ordered Zr0.5Ti0.5C [R-3m, rhombohedral] by r2SCAN meta-GGA → shear modulus 175 GPa, Young's modulus 423 GPa
KCuPO4·H2O [P21/c] by r²SCAN+U → shear modulus 12 GPa, Young's modulus 32 GPa
CaPo [Fm-3m, cubic] by r2SCAN meta-GGA → shear modulus 23 GPa, Young's modulus 57 GPa
Sc2GeTe [R-3m, rhombohedral] by r²SCAN+rVV10 → shear modulus 47 GPa, Young's modulus 115 GPa
Pt9Mn2Ta [P4/mmm, tetragonal] by r2SCAN meta-GGA → shear modulus 91 GPa, Young's modulus 241 GPa
Ba2Cs2O3 [R-3m, rhombohedral] by r2SCAN meta-GGA → shear modulus 9 GPa, Young's modulus 22 GPa
SbI3Br2Cl6 [P-1, triclinic] by r²SCAN+rVV10 → shear modulus 6 GPa, Young's modulus 15 GPa
mu-phase Fe6Ta7 by r2SCAN meta-GGA → shear modulus 97 GPa, Young's modulus 251 GPa; vs experiment: Young's modulus 257 GPa (nanoindentation)
Rh4Cr [I4/m, tetragonal] by r2SCAN meta-GGA → shear modulus 141 GPa, Young's modulus 353 GPa
Hf2Zr6Pd3Ag [P4/mmm] by r2SCAN meta-GGA → shear modulus 50 GPa, Young's modulus 132 GPa
MgKAs [P4/nmm, tetragonal] by r2SCAN meta-GGA → shear modulus 20 GPa, Young's modulus 49 GPa
ZnPd3Eu3As4 [Pmmm, orthorhombic] by r2SCAN meta-GGA → shear modulus 37 GPa, Young's modulus 96 GPa
Ba(C6H4O2N)(NO3) [P-1, triclinic] by r²SCAN+rVV10 → shear modulus 10 GPa, Young's modulus 26 GPa
YAG (Y3Al5O12) [Ia-3d] by r2SCAN meta-GGA → shear modulus 113 GPa, Young's modulus 283 GPa; vs experiment: shear modulus 114 GPa (single crystal, 295 K, from measured single-crystal elastic constants), Young's modulus 290 GPa (garnet, ceramic, slight Al excess, contains alumina inclusions)
Y2Mo3Si4 [P21/c] by r2SCAN meta-GGA → shear modulus 105 GPa, Young's modulus 260 GPa
TaZrC2 [R-3m, rhombohedral] by r2SCAN meta-GGA → shear modulus 209 GPa, Young's modulus 503 GPa
AlMn4V3 [Pmmm, orthorhombic] by r2SCAN meta-GGA → shear modulus 84 GPa, Young's modulus 196 GPa
SrAg8Ga4 [I4/mmm] by r2SCAN meta-GGA → shear modulus 20 GPa, Young's modulus 56 GPa
Zn16NiY2 [R3m, rhombohedral] by r2SCAN meta-GGA → shear modulus 52 GPa, Young's modulus 134 GPa
CuP4S3Br [P-1, triclinic] by r²SCAN+rVV10 → shear modulus 9 GPa, Young's modulus 23 GPa
ZnCu2GeTeS3 [Cm, monoclinic] by r2SCAN meta-GGA → shear modulus 33 GPa, Young's modulus 86 GPa
ZrWTc2 [Fm-3m] by r2SCAN meta-GGA → shear modulus 119 GPa, Young's modulus 309 GPa
NbTi2Si [Cmcm, orthorhombic] by r2SCAN meta-GGA → shear modulus 77 GPa, Young's modulus 198 GPa
Ca2Se3O8 [P-1, triclinic] by r2SCAN meta-GGA → shear modulus 23 GPa, Young's modulus 59 GPa